Calculated properties

HSE06+D3 gives strontianite (CO3Sr) [Pnma] a modulus of elasticity in shear (isotropic) of 33.6 GPa, a Young's modulus (isotropic average) of 86.2 GPa, an isotropic Poisson ratio ν of 0.283, an elastic constant C11 of 78.4 GPa, an elastic constant C12 of 34.2 GPa and an elastic constant C13 of 45.3 GPa. Measurements on it find a shear modulus of 32 GPa (strontianite (aragonite type), single crystal, 298 K, aggregate from single-crystal stiffnesses, Brillouin spectroscopy).
revPBE+D3 gives the manganese bromide MnBr2 [P-3m1] (remark: D3 may have made this false) a spin magnetic moment μ_S on the manganese atom of 4.38 Bohr magnetons. Measurements on it find an ordered moment of 5 μB (CdI2 type, for Mn).
PBE0 gives beta-BH4Na [P42/nmc] a calculated band gap E_g of 8.36 eV.
r²SCANh predicts that BeBr2 [Ibam] has a calculated smallest direct gap of 6.89 eV.
RPBE gives langasite-type Ga3O14Si2Sr3Ta a lattice constant a of 8.514 Å and a unit-cell edge length c of 5.175 Å. Experimentally, it has a = 8.293, c = 5.078 Å (diffraction).
revPBE+D3 gives the cadmium chloride CdCl2 [R-3m] a highest zone-center phonon frequency with LO-TO splitting of 230 cm^-1.
HSE06 gives Pd2ZrSn [Fm-3m] a formation energy of -0.91 eV/atom.
r²SCANh gives AsNaS2 [P21/c] (r2SCAN-optimized structure) a calculated smallest direct gap of 2.04 eV. In experiments on AsNaS2 (P21/c), the band gap is 2.23 eV.